Calculated properties

GGA-PBEsol predicts that substitutional gallium on the silicon site in La₅Si₂Sb in Fmmm (site fraction 1/8) has a lattice parameter a of 11.38 Å, a cell length b of 11.40 Å, a c-axis length of 13.98 Å, a mean dopant–nearest-neighbour distance of 2.716 Å and a per-atom volume change ΔV/V0 of 0.180 %.
r2SCAN meta-GGA predicts that substitutional aluminum on the germanium site (site 1 of 11) in Sn₂Ge₁₁Si₃ in Pm (with 4.55% aluminum) has a lattice parameter a of 7.078 Å, a cell length b of 4.033 Å, a c-axis length of 13.51 Å, a ⟨d⟩ from the doped site to its 4 NNs of 2.485 Å and a per-atom volume change ΔV/V0 of 0.196 %.
r2SCAN meta-GGA gives Al substituting for Mn in Ba2MnS3 in Pnma (12.5% Al) (remark: not the ground state) a lattice parameter a of 8.874 Å, a cell length b of 4.308 Å, a c-axis length of 17.16 Å, a ⟨d⟩ from the doped site to its 4 NNs of 2.300 Å and a per-atom volume change ΔV/V0 of -0.432 %.
r2SCAN meta-GGA predicts that Ga substituting for In in Pt4Pd5In4 in P-1 (1 in 8) has a lattice parameter a of 4.088 Å, a cell length b of 7.470 Å, a c-axis length of 7.485 Å, a ⟨d⟩ from the doped site to its 12 NNs of 2.834 Å and a per-atom volume change ΔV/V0 of -1.033 %.
r2SCAN meta-GGA gives substitutional fluorine on the oxygen site (site 2 of 3) in AgPd₄O₈ in C2/m (site fraction 1/16) a lattice parameter a of 10.87 Å, a cell length b of 6.057 Å, a c-axis length of 5.908 Å, a ⟨d⟩ from the doped site to its 3 NNs of 2.259 Å and a per-atom volume change ΔV/V0 of 2.001 %.
r2SCAN meta-GGA gives LaScNiS3 in P21/m a lattice parameter a of 7.808 Å, a cell length b of 3.775 Å and a c-axis length of 8.309 Å.
r2SCAN meta-GGA predicts that Mg₁₄SiSb in P6̄m2 has a lattice parameter a of 6.245 Å and a c-axis length of 10.27 Å.
r2SCAN meta-GGA predicts that substitutional vanadium on the hafnium site in HfBa₂Te₄ in P2₁/m (site fraction 1/4) has a lattice parameter a of 7.840 Å and a ⟨d⟩ from the doped site to its 4 NNs of 2.558 Å.
r2SCAN+D3(BJ) predicts that Hf2Zr2Se5Te3 in P3m1 has a lattice parameter a of 3.836 Å and a c-axis length of 25.73 Å.
r2SCAN meta-GGA gives substitutional barium on the cesium site (18-fold site) in Bi₂PdCs₂ in C2/c (site fraction 1/12) a lattice parameter a of 7.573 Å, a cell length b of 15.76 Å, a c-axis length of 6.851 Å, a ⟨d⟩ from the doped site to its 18 NNs of 4.370 Å and a per-atom volume change ΔV/V0 of -2.142 %.
HSE06 hybrid DFT gives Rb4TeSSe4 in Cm a lattice parameter a of 11.14 Å, a cell length b of 7.932 Å, a c-axis length of 8.130 Å, a D_calc of 3.780 g cm⁻³, a mean nearest-neighbour distance of 2.807 Å and an angle β between the conventional lattice vectors a and c of 91.87 °.
HSE06 hybrid DFT gives N substituting for O (site 2 of 5) in Y2VO5 in C2/c (1 in 20) a lattice parameter a of 14.99 Å, a cell length b of 6.848 Å, a c-axis length of 10.33 Å, a mean dopant–nearest-neighbour distance of 1.644 Å and a per-atom volume change ΔV/V0 of -0.162 %.
r2SCAN meta-GGA gives substitutional selenium on the tellurium site in stannite-type CdCu₂SiTe₄ (site fraction 1/16) a lattice parameter a of 6.126 Å, a c-axis length of 11.78 Å, a ⟨d⟩ from the doped site to its 4 NNs of 2.495 Å and a per-atom volume change ΔV/V0 of -1.323 %.
r2SCAN meta-GGA predicts that substitutional lead on the indium site (site 3 of 4) in In₄ScY₃N₈ in Cm (site fraction 1/8) has a lattice parameter a of 21.92 Å, a cell length b of 3.382 Å, a c-axis length of 5.826 Å, a ⟨d⟩ from the doped site to its 6 NNs of 2.473 Å and a per-atom volume change ΔV/V0 of 1.621 %.
r2SCAN meta-GGA gives substitutional palladium on the ruthenium site in CoRuVSi₃ in R3m (site fraction 1/4) a lattice parameter a of 3.848 Å, a c-axis length of 19.70 Å, a ⟨d⟩ from the doped site to its 8 NNs of 2.480 Å and a per-atom volume change ΔV/V0 of 0.539 %.
r2SCAN meta-GGA predicts that Sr2TiPbO6 in P21/c has a lattice parameter a of 5.717 Å, a cell length b of 5.738 Å and a c-axis length of 9.888 Å.
GGA-PBEsol predicts that AgZr₄ in I4/m has a lattice parameter a of 7.101 Å, a c-axis length of 4.145 Å, a D_calc of 7.513 g cm⁻³, a mean nearest-neighbour distance of 3.000 Å and a minimum nearest-neighbour distance of 2.978 Å.
r2SCAN meta-GGA gives substitutional nitrogen on the oxygen site (site 4 of 4) in SnHf₂GeO₈ in Cmm2 (site fraction 1/32) a lattice parameter a of 6.668 Å, a cell length b of 6.663 Å, a c-axis length of 6.296 Å, a ⟨d⟩ from the doped site to its 3 NNs of 2.091 Å and a per-atom volume change ΔV/V0 of 0.386 %.
r2SCAN meta-GGA predicts that V substituting for Nb (site 2 of 2) in Nb2Mo2CN3 in P3m1 (25% V) has a lattice parameter a of 2.903 Å, a c-axis length of 11.35 Å, a ⟨d⟩ from the doped site to its 6 NNs of 2.122 Å and a per-atom volume change ΔV/V0 of -2.612 %.
HSE06+D3 gives CuP2BiSe6 in R-3 a lattice parameter a of 6.564 Å, a c-axis length of 41.33 Å, a D_calc of 5.221 g cm⁻³, a mean nearest-neighbour distance of 2.277 Å and an average layer-to-layer distance of 6.889 Å.
r2SCAN meta-GGA predicts that substitutional cadmium on the antimony site in Pd₅TiSb in P4/mmm (site fraction 1/4) has a lattice parameter a of 3.956 Å, a c-axis length of 7.447 Å, a ⟨d⟩ from the doped site to its 8 NNs of 2.723 Å and a per-atom volume change ΔV/V0 of -0.419 %.
Experiment gives CeMg2Si2 (P4/mmm) a = 4.25, c = 5.765 Å (diffraction). GGA-PBEsol gives CeMg₂Si₂ in P4/mmm a lattice parameter a of 4.169 Å, a c-axis length of 5.786 Å, a D_calc of 4.045 g cm⁻³, a mean nearest-neighbour distance of 2.633 Å and an average distance from Ce to its 16 nearest neighbors of 3.363 Å.
r2SCAN meta-GGA gives Al₂B₄N₅As in Cm a lattice parameter a of 15.01 Å, a cell length b of 2.882 Å and a c-axis length of 5.013 Å.
GGA-PBEsol predicts that Cr substituting for As in Cu3AsS4 in I-42m (1 in 4) has a lattice parameter a of 5.209 Å, a c-axis length of 10.37 Å, a ⟨d⟩ from the doped site to its 4 NNs of 2.161 Å and a per-atom volume change ΔV/V0 of -1.300 %.
r2SCAN meta-GGA gives substitutional silicon on the boron site in ScBaB₂O₆ in R3̄ (site fraction 1/8) a lattice parameter a of 5.207 Å, a c-axis length of 16.91 Å, a ⟨d⟩ from the doped site to its 3 NNs of 1.558 Å and a per-atom volume change ΔV/V0 of 1.139 %.
r2SCAN meta-GGA predicts that substitutional iron on the silicon site in HgCu₂SiS₂Se₂ in Fmm2 (site fraction 1/4) has a lattice parameter a of 7.915 Å, a cell length b of 7.932 Å, a c-axis length of 10.67 Å, a ⟨d⟩ from the doped site to its 4 NNs of 2.312 Å and a per-atom volume change ΔV/V0 of 0.449 %.
r2SCAN meta-GGA predicts that substitutional nickel on the copper site in CuYBC in P4/nmm (site fraction 1/8) has a lattice parameter a of 3.575 Å, a c-axis length of 7.847 Å, a ⟨d⟩ from the doped site to its 4 NNs of 2.134 Å and a per-atom volume change ΔV/V0 of -0.455 %.
When Sn2Ru (I4/mcm) is measured, a = 6.389, c = 5.693 Å (diffraction). r2SCAN meta-GGA gives Sn₂Ru in I4/mcm a lattice parameter a of 6.386 Å and a c-axis length of 5.775 Å.
r2SCAN meta-GGA gives a substitutional gallium dopant in alpha-Ti (site fraction 1/36) a lattice parameter a of 2.927 Å, a c-axis length of 4.633 Å, a ⟨d⟩ from the doped site to its 12 NNs of 2.866 Å and a per-atom volume change ΔV/V0 of -0.692 %.
r2SCAN meta-GGA predicts that substitutional copper on the silver site (next to 9 Ag and 5 Sc) in Ag₃Sc₂ in I4/mmm (site fraction 1/15) has a lattice parameter a of 3.487 Å, a c-axis length of 15.57 Å, a ⟨d⟩ from the doped site to its 14 NNs of 3.048 Å and a per-atom volume change ΔV/V0 of -1.129 %.
r2SCAN meta-GGA gives Sn₂InPd₈ in Immm a lattice parameter a of 4.133 Å, a cell length b of 7.331 Å, a c-axis length of 12.20 Å, a D_calc of 10.82 g cm⁻³, a mean nearest-neighbour distance of 2.716 Å and a minimum nearest-neighbour distance of 2.681 Å.
r2SCAN meta-GGA gives substitutional tin on the aluminum site in AlCuIrNb in F4̄3m (site fraction 1/8) a lattice parameter a of 6.188 Å, a ⟨d⟩ from the doped site to its 8 NNs of 2.771 Å and a per-atom volume change ΔV/V0 of 1.382 %.